CdZnSe2 [P3m1] by PBE+D3(BJ) → average volume per atom 25.8 Å³ per atom
B5P3N2 [R3m] by PET-OMAD-S (machine-learned potential) → bulk modulus 202 GPa
RbZn4As3 [P4/mmm], uniaxial [110] strain of +1.6% by PBEsol+D3(BJ) → energy difference ΔE with respect to the unstrained lattice 0.778 meV atom⁻¹, longitudinal stress in uniaxial tension (+) or compression (−) 0.796 GPa
Ba2TiSnO6 [P4/mmm], biaxially strained by -2% in the (110) plane by LDA (remark: doubtful) → energy difference ΔE with respect to the unstrained lattice 13.20 meV atom⁻¹
HfGeO4 [I41/a] by PBEsol → density ρ 8.550 g/cm3, mean NN distance 1.836 angstrom, lattice constant a 4.843 angstrom, ⟨d_NN⟩ (Hf site, 8-fold coordination) 2.176 angstrom; vs expt.: a = 4.862, c = 10.497 Å
SnTeO4 [Pnma] by PBEsol (remark: without LO-TO splitting) → ω_max(Γ) 780 cm-1
InGa4Al3N8 [Cm] by PBE → shortest Al–neighbor distance in the first coordination shell 1.907 angstrom, longest center-to-vertex distance in the Al coordination polyhedron 1.949 angstrom
YSc2In2N5 [Amm2] by PBEsol → heat of formation -1.09 eV per atom
Co2Ag [P4/mmm] by PBEsol → near-Fermi-level density of states (DOS, window half-width ≈ 0.2 eV) 1.759 states/eV per atom, avg. Fermi velocity v_F 2.290 10⁵ m/s, spin polarization ratio near the Fermi energy -81.36 %, max. atomic spin moment m_s 1.844 μB
delta-Al3Ni2 [P-3m1], -0.8% uniaxial strain along [0001] by PW91 → calculated band gap E_g 0.00 eV
ScAgTi2O6 [I-42m] by PBE → average volume per atom 11.1 Å³ per atom
PtNi3Ge2Si2 [Pm] by r²SCAN → average volume per atom 13.4 Å³ per atom